{"formula": "TaNb", "case": "(010) film, about 14 Å thick ({110} on the underlying cubic axes), with V for the outermost Nb", "xc": "GGA-PBEsol", "average nearest-neighbour interatomic distance [Å]": 2.713, "thickness between the outermost atoms [Å]": 11.37, "nearest-neighbour separation between a substitutional atom and the host film [Å]": 2.578}
{"formula": "Ta6AlSiC4", "sg": "P-6m2", "case": "N substituting for C (site 1 of 2), 1 in 16", "xc": "r²SCAN", "lattice parameter a [Å]": 3.109, "unit cell dimension c [Å]": 18.62, "average bond length at the dopant site (6 nearest neighbors) [Å]": 2.232, "volume change per atom [%]": -0.116}
{"formula": "Sn3Si5", "sg": "Amm2", "case": "Ga substituting for Sn (site 2 of 3), 1 in 12", "xc": "GGA-PBE", "calculated HOMO-LUMO energy gap ΔEHL [eV]": 0.000}
{"formula": "Ni2Ge (dinickel germanide)", "sg": "P63/mmc", "case": "(10-10) slab, film 3.5 angstroms in thickness", "xc": "GGA-PBE", "average nearest-neighbour interatomic distance [Å]": 2.364, "slab thickness between the outermost nuclei [Å]": 2.374, "minimum interatomic distance [Å]": 2.273}
{"formula": "NiPdSi4", "sg": "R-3m", "case": "neutral nickel vacancy defect, 24 atoms per supercell, pure elements as reference", "xc": "PET-OMat-S (machine-learned potential)", "remark": "doubtful: it relaxed to a cell whose proportions differ from the given one's by over 8%", "E_f [eV]": 1.96}
{"formula": "HfSTe", "sg": "P63mc", "case": "free-standing 2D crystal, layer number N = 1", "xc": "PBE+D3(BJ)", "average nearest-neighbour interatomic distance [Å]": 2.668, "thickness between the outermost atoms [Å]": 3.405, "lattice parameter a [Å]": 3.673}
{"formula": "YAlO3 (yttrium monoaluminate)", "sg": "R-3c", "case": "(11-20) slab, film 10.5 angstroms in thickness", "xc": "GGA-PBEsol", "surface energy per unit area [J/m²]": 1.44}
{"formula": "MgBe3O4", "sg": "I-42m", "case": "copper-on-magnesium substitution, site fraction 1/8", "xc": "GGA-PBE", "ΔE_sub [eV]": 4.81}
{"formula": "germanium disulphide-II", "case": "neutral sulfur vacancy defect, Ge-rich case, periodic cell with 30 atoms", "xc": "PET-MAD-S 1.6+D3(BJ) (machine-learned potential)", "E_f [eV]": 0.92}
{"formula": "γ-tin difluoride (001)", "sg": "P41212", "case": "film 10.2 angstroms in thickness", "xc": "r²SCAN", "electron affinity [eV]": 2.47}
{"formula": "AlGaO3", "sg": "Cm", "xc": "HSE06@PBE", "calculated largest energy gap near the Fermi level [eV]": 4.763, "calculated HOMO-LUMO energy gap ΔEHL [eV]": 4.763, "observed": "AlGaO3 (alloy, R-3c): band gap = 6.45 eV (film, XPS energy-loss onset)"}
{"formula": "NbAl2Ga", "sg": "I-4m2", "xc": "WC", "electronic density of states near the Fermi level (within about 0.4 eV) [states/eV per atom]": 0.172}